Simulation summary

Q: What does LDA give for K$_{3}$Cd$_{2}$Cl$_{7}$ (space group #139)?
A: The average volume per atom is 27.2 Å³/atom.

Task: estimate the PET-OMAD-S (machine-learned potential) result for Y$_{2}$Sc$_{2}$InN$_{5}$ (space group #160) (-0.75% [0001] uniaxial strain).
Answer: average volume per atom 12.6 Å³/atom

Q: What does MACE-MPA-0 (machine-learned potential) give for bixbyite yttrium(III) oxide?
A: The average volume per atom is 15.3 Å³/atom.
Experiment gives Y2O3 (Ia-3) a volume of 14.91 Å³/atom (diffraction).

Task: estimate the PET-OMAD-S (machine-learned potential) result for BaSrHf2O6 (space group Imm2, No. 44) (at 20 GPa).
Answer: average volume per atom 12.6 Å³/atom

Task: estimate the rigid-ion Morse (force field) result for cubic barium titanium oxide (space group #221).
Answer: average volume per atom 12.8 Å³/atom
In the lab, BaTiO3 (Pm-3m) shows a volume of 12.86 Å³/atom (diffraction).

Q: What does PBEsol give for YNi$_{2}$Si$_{2}$ (space group #139) (under an applied pressure of 4 GPa)?
A: The average volume per atom is 14.2 Å³/atom.
When YNi2Si2 (I4/mmm) at ambient pressure is measured, the volume is 14.97 Å³/atom (diffraction).

Task: estimate the PBEsol result for chromium(III) telluride (space group #148).
Answer: average volume per atom 23.0 Å³/atom
As measured, Cr2Te3 (P-31c) has a volume of 24.27 Å³/atom (diffraction).

Q: What does PET-OMat-S (machine-learned potential) give for lanthanum orthoferrite (space group #221) (under an applied pressure of 20 GPa)?
A: The average volume per atom is 10.6 Å³/atom.
Experimentally, LaFeO3 (Pnma) at ambient pressure has a volume of 12.10 Å³/atom (50 K, diffraction).